rhombohedral VZrC2 (#166) was studied in DFT (PBE), where its energy of formation equals -0.61 eV/atom. ScInN2 (R3m) (at 5 GPa) was studied in vdW-DF-cx, where its hole mass (harmonic mean over directions) equals 0.924 m_e. Within PET-OMAD-S (machine-learned potential), tetragonal AgAl (#141) (remark: without LO-TO splitting) is found to have a top optical phonon of 289 cm-1. cubic tantalum carbide was studied in DFT (PBEsol) (remark: without LO-TO splitting), where its top optical phonon equals 566 cm-1. Within DFT (r2SCAN), θ-tantalum nitride (#187) (under uniaxial strain of +1.5% in the [0001] direction) is found to have a density of states within about 0.2 eV of the Fermi level of 0.027 states/eV per atom, an energy relative to the unstrained cell of 5.976 meV/atom and a uniaxial stress, positive in tension of 11.77 GPa. rhombohedral ordered Zn0.5Hg0.5Se0.5Te0.5 (#160) (constrained to the CdHgSeTe lattice) was studied in DFT (r2SCAN), where its theoretical band gap equals 0.00 eV. Within DFT (r2SCAN), tetragonal Ga2AlAs3 (#119) (+2.25% strain along [100], no Poisson relaxation) is found to have a hole mass (harmonic mean over directions) of 0.158 m_e, an energy relative to the unstrained cell of 5.092 meV/atom and a uniaxial stress, positive in tension of 3.087 GPa. B2 cobalt aluminide (under uniaxial strain of +2% in the [001] direction) was studied in optB86b-vdW (remark: doubtful), where its mean Fermi velocity equals 2.875 10⁵ m/s. B2 MgTl (#221) was studied in DFT (PBE), where its density of states within about 0.2 eV of the Fermi level equals 0.406 states/eV per atom and its mean Fermi velocity equals 12.38 10⁵ m/s. zinc-blende cadmium selenide (#216) (under biaxial strain of -0.5% in the (001) plane) was studied in RPBE, where its hole mass (harmonic mean over directions) equals 0.168 m_e, its energy relative to the unstrained cell equals 0.307 meV/atom and its mean in-plane stress, positive in tension equals -0.211 GPa. Experimentally, unstrained CdSe (P63mc) has a hole mass of 0.6 m_e (density-of-states). Within LDA (VWN), tetragonal MgPd3 (#139) is found to have a theoretical band gap of 0.00 eV. wurtzite boron phosphide was studied in DFT (r2SCAN), where its energy relative to the zinc blende structure equals 13.87 meV/atom. Ga2CS (P63/mmc) was studied in DFT (r2SCAN), where its density of states within about 0.2 eV of the Fermi level equals 0.110 states/eV per atom, its elastic constant C11 equals 253.0 GPa, its elastic constant C12 equals 110.8 GPa, its elastic constant C13 equals 49.64 GPa, its elastic constant C33 equals 310.7 GPa and its elastic constant C44 equals -10.64 GPa. Within DFT (PBE), B1 potassium bromide (at 3 gigapascals) is found to have a volume of 32.3 Å³/atom. Experiment gives KBr (Fm-3m) at ambient pressure a volume of 35.94 Å³/atom (diffraction). Within DFT (PBEsol), Sc4SeS3 (Pm-3m) is found to have a density of 4.167 g/cm³, a mean distance to the nearest neighbour of 2.605 Å, a lattice constant a of 5.210 Å, a mean distance from S to its 6 nearest neighbours of 2.605 Å and a mean distance from Se to its 6 nearest neighbours of 2.605 Å. Within rSCAN, cubic Ag3Rh (#221) (remark: doubtful: it includes the strain energy of another functional's geometry) is found to have an energy of mixing from Rh and Ag in the Fm-3m structure of 215.1 meV/atom. B11 ZrAg (under uniaxial strain of +1.2% in the [110] direction) was studied in LDA (VWN), where its density of states within about 0.2 eV of the Fermi level equals 0.569 states/eV per atom and its mean Fermi velocity equals 4.712 10⁵ m/s. Within DFT (PBE), 2H-aluminum nitride is found to have a volume of 10.6 Å³/atom. Experiment gives it a volume of 10.43 Å³/atom (diffraction). Within DFT (PBEsol), rhombohedral MgInAlO4 (#160) is found to have a bulk modulus of 167 GPa. Within PBE+D3, Cu (Fm-3m) (+2% uniaxial strain along [111]) is found to have a density of states within about 0.2 eV of the Fermi level of 0.294 states/eV per atom, a mean Fermi velocity of 11.04 10⁵ m/s, a Drude plasma energy (mean over directions) of 9.095 eV, a Drude plasma energy (in the basal plane) of 9.108 eV, a Drude plasma energy (along c) of 9.069 eV and a resistivity times mean free path, ρλ (mean over directions) of 6.596 10⁻¹⁶ Ω m². In the lab, unstrained Cu (Fm-3m) shows a plasma energy of 9 eV (approximate, Drude plasma energy), a plasma energy of 9.3 eV (bulk, Drude parameter) and a plasma energy of 9.3 eV (bulk). Within DFT (LDA), fluorite-type SrCl2 (Fm-3m) is found to have a bulk modulus of 44 GPa. In experiments on it, the bulk modulus is 36.81 GPa (fluorite, 298 K, adiabatic, from single-crystal constants, Brillouin scattering elastic constants). B1 potassium hydride was studied in DFT (PBEsol), where its bulk modulus equals 15 GPa. In experiments on KH (Fm-3m), the bulk modulus is 15.6 GPa (powder, high-pressure X-ray diffraction). Zr4CN3 (Pm-3m) (on the lattice of Ti4CN3) was studied in DFT (PBEsol), where its electron-phonon coupling constant λ equals 0.423 and its electrons' mean free path at 300 K equals 14.37 nm. Within PET-OMAD-S (machine-learned potential), dolomite-type MgB2SnO6 is found to have a shear modulus (Hill average) of 87.28 GPa, a Young's modulus (Hill average) of 218.2 GPa, an elastic constant C11 of 334.9 GPa, an elastic constant C12 of 100.5 GPa, an elastic constant C13 of 72.36 GPa and an elastic constant C33 of 199.8 GPa.